Measurements on AlAs (F-43m) find a volume of 22.67 Å³/atom (diffraction). When wurtzite AlAs is calculated with SevenNet-l3i5+D3(BJ) (machine-learned potential), the volume is 23 Å³/atom.
When orthorhombic ordered Sc0.5Al0.5N (Pna21, no. 33) (-2.25% biaxial strain in the (100) plane) is calculated with DFT-r2SCAN, the volume is 12 Å³/atom.
When monoclinic ordered Zr0.125Ti0.875N (C2/m, no. 12) (+0.5% biaxial strain in the (001) plane) is calculated with GFN1-xTB (tight binding), the volume is 9 Å³/atom.
We ran PET-OMAD-S (machine-learned potential) on orthorhombic ordered PdGe0.5Si0.5 (Pmc21, no. 26) (+3% biaxial strain in the (001) plane) and found that its volume is 16 Å³/atom.
When trigonal ZnSnSSe (P3m1, no. 156) is calculated with DFT (LDA), the volume is 24 Å³/atom.
We ran PBE+D3(BJ) on trigonal VSnS4 (P-3m1, no. 164) and found that its volume is 20 Å³/atom.
We ran WC on Nb2CuAl (Pmmm) (+2% biaxial strain in the (001) plane) and found that its volume is 16 Å³/atom.
We ran RPBE on hexagonal Ta3Co3Ge2Si (P-6, no. 174) and found that its volume is 14 Å³/atom.
When TiNiSi (Pnma) is measured, the volume is 13.19 Å³/atom (diffraction). When half-Heusler TiNiSi is calculated with DFT-r2SCAN, the volume is 14 Å³/atom.
When AgGaSe2 (I-42d) is measured, the volume is 24.42 Å³/atom (diffraction). We ran vdW-DF2 on chalcopyrite AgGaSe2 and found that its volume is 29 Å³/atom.
Measurements on unstrained Pd (Fm-3m) find a volume of 14.75 Å³/atom (diffraction). When hcp Pd (P63/mmc) (+1% biaxial strain in the (10-10) plane) is calculated with DFT-PBE, the volume is 16 Å³/atom.
When trigonal CrTiTaN3 (P-3m1, no. 164) is calculated with DFT-PBEsol, the volume is 9 Å³/atom.
When monoclinic Co3NiSi8 (C2/m, no. 12) (-1% biaxial strain in the (001) plane) is calculated with SevenNet-0 (machine-learned potential), the volume is 13 Å³/atom.
When PbSnSSe (R3m) (-0.8% biaxial strain in the (0001) plane) is calculated with PBE+SOC, the volume is 27 Å³/atom.
When rhombohedral ordered InP0.5As0.5 (R3m, no. 160) is calculated with DFT-PBE, the volume is 28 Å³/atom.
We ran PET-OMAD-S (machine-learned potential) on tetragonal ordered Hf0.5Ti0.5O2 (I-4m2, no. 119) (-1% uniaxial strain along [001]) and found that its volume is 13 Å³/atom.